We ran GGA-PBEsol on BiSbSTe2 (space group No. 6) and found that its volume per atom is 30.5 Å^3/atom. When LuAlO3 (space group No. 160) (ε_biax = -3% in the (0001) plane, all other strains zero) is calculated with PET-OMat-S (machine-learned potential), the E(ε) − E(0) is 27.51 meV atom⁻¹ and the direction-averaged in-plane stress σ_ip (positive for tension) is -13.86 GPa. We ran GGA-PBEsol on SnSiO4 (space group No. 150) and found that its average electron effective mass is 0.49 m_e. We ran GGA-PBE on Ni3Pd (space group Fm-3m) and found that its formation energy from the elements is 0.13 eV per atom. When Ag3In3GaSb (space group No. 6) is calculated with LAK (remark: doubtful: it includes the strain energy of another functional's geometry), the formation energy from the elements is 0.14 eV per atom. We ran PET-OMAD-S+D3(BJ) (machine-learned potential) on WMoS2Te2 (space group P3m1) (-1% biaxial strain in the (0001) plane) and found that its E(ε) − E(0) is 2.680 meV atom⁻¹ and its direction-averaged in-plane stress σ_ip (positive for tension) is -2.325 GPa. We ran GGA-PBEsol on Mg7PbSe6Te2 (space group No. 38) and found that its a is 4.332 Å, its b-axis length is 17.45 Å, its lattice parameter c is 12.37 Å, its ρ is 3.928 g/cm^3, its average nearest-neighbor distance is 2.616 Å and its d_min(Se–first shell) is 2.550 Å. We ran GGA-PBEsol on Hf2Zr2C3N (space group No. 160) (ε_[0001] = +1.5%, uniaxial) and found that its near-Fermi-level density of states (DOS, window half-width ≈ 0.2 eV) is 0.164 states/eV per atom. We ran GGA-PBE on Pb5STe4 (space group No. 139) (pressurized to 1.5 GPa) and found that its hole conductivity effective mass (directional harmonic mean) is 0.128 m_e. We ran PET-MAD-S 1.6 (machine-learned potential) on Cd6S4SeTe (space group No. 156) and found that its volume per atom is 27.4 Å^3/atom. When Sr2NCl (space group No. 166) (-4.5% isotropic strain within the (0001) plane) is calculated with GGA-PBE, the volume per atom is 22.1 Å^3/atom. Measurements on unstrained Sr2NCl (R-3m) find a volume of 22.81 Å³/atom (diffraction). We ran PET-MAD-S 1.6 (machine-learned potential) on CsRbSnF6 (space group No. 156) and found that its formation energy from the elements is -3.02 eV per atom. When FeNiB (space group No. 46) (pressurized to 16 GPa) is calculated with GGA-PBEsol, the volume per atom is 8.2 Å^3/atom. We ran r2SCAN meta-GGA on TaNiAl2 (space group No. 139) (pressurized to 4.5 GPa) and found that its computed energy gap is 0.00 eV. When La3Ni4Si4 (space group No. 71) (+1% isotropic strain within the (001) plane) is calculated with PET-MAD-S 1.6 (machine-learned potential), the volume per atom is 18.6 Å^3/atom. We ran r2SCAN+rVV10 on MnFe3Pt2Pd2 (space group No. 47) and found that its near-Fermi-level density of states (DOS, window half-width ≈ 0.2 eV) is 0.606 states/eV per atom, its spin polarisation in the vicinity of the Fermi level is -44.27 % and its maximum spin magnetic moment on a single atom is 3.811 μB. When Ni3Ag3Sn2 (space group No. 6) is calculated with PET-OMat-S (machine-learned potential), the formation energy from the elements is 0.02 eV per atom. We ran revPBE+D3 on SeS (space group P2) (at 1.5 GPa) and found that its computed E_g^dir is 0.758 eV. When Mg4Cr3B5 (space group C2/m) is calculated with GGA-PBE, the maximum spin magnetic moment on a single atom is 2.670 μB. When Pb2FeTaO6 (space group No. 123) (+1.6% isotropic strain within the (001) plane) is calculated with GGA-PBEsol (remark: not the ground state), the near-Fermi-level density of states (DOS, window half-width ≈ 0.2 eV) is 0.324 states/eV per atom, the spin polarisation in the vicinity of the Fermi level is -51.35 %, the maximum spin magnetic moment on a single atom is 2.863 μB, the E(ε) − E(0) is 5.936 meV atom⁻¹ and the direction-averaged in-plane stress σ_ip (positive for tension) is 4.621 GPa. In experiments on unstrained Pb2FeTaO6 (alloy, R3m), the ordered moment is 3.08 μB (for Fe, 10 K, neutron powder diffraction). When TiNb3C2N2 (space group P3m1) (-0.5% biaxial strain in the (0001) plane) is calculated with GGA-PBE, the computed energy gap is 0.00 eV. When ScInN2 (space group No. 123) is calculated with optB88-vdW, the minimum optical phonon frequency ω_min at the Γ point (imaginary modes negative) is 143.1 cm^-1. We ran r2SCAN meta-GGA on Ca3NiTa2O9 (space group No. 164) and found that its total magnetic moment per atom is 0.13 μ_B/atom. We ran LDA (VWN) on Fe3Pd2 (space group No. 139) and found that its total magnetic moment per atom is 1.80 μ_B/atom. We ran HSE06 hybrid DFT on Pb4Sn2P2O13 (space group No. 44) and found that its computed energy gap is 1.94 eV. When TaNbC2 (space group No. 156) is calculated with GGA-PBEsol, the near-Fermi-level density of states (DOS, window half-width ≈ 0.4 eV) is 0.336 states/eV per atom. When Ag2PbGeO4 (space group No. 164) (pressurized to 2 GPa) is calculated with DFT-LDA, the near-Fermi-level density of states (DOS, window half-width ≈ 0.2 eV) is 0.365 states/eV per atom. We ran PBEsol+D3 on gamma-InSe (space group No. 160) and found that its computed energy gap is 0.20 eV. Experimentally, InSe (R3m) has a band gap of 1.29 eV (γ). When KCuVN2 (space group No. 115) (-1% isotropic strain within the (001) plane) is calculated with SevenNet-0 (machine-learned potential), the volume per atom is 15.0 Å^3/atom. When WNb (space group No. 65) is calculated with GGA-PBEsol, the volume per atom is 16.4 Å^3/atom. When La2CoVO6 (space group No. 123) is calculated with GGA-PBEsol (remark: doubtful), the total magnetic moment per atom is 0.17 μ_B/atom. When Ge (space group No. 96) is calculated with GGA-PBEsol, the computed E_g^dir is 0.286 eV.